{"formula": "Ge2SSe", "sg": "P21/m", "case": "-0.8% uniaxial strain along [100]", "xc": "GGA-PBEsol", "me* [m_0]": 0.24}
{"formula": "cubic perovskite lead metastannate", "sg": "Pm-3m", "observed": "PbSnO3 (Fd-3m): volume 15.39 Å³/atom (diffraction)", "xc": "GGA-PBE", "mean atomic volume [Å³/atom]": 14}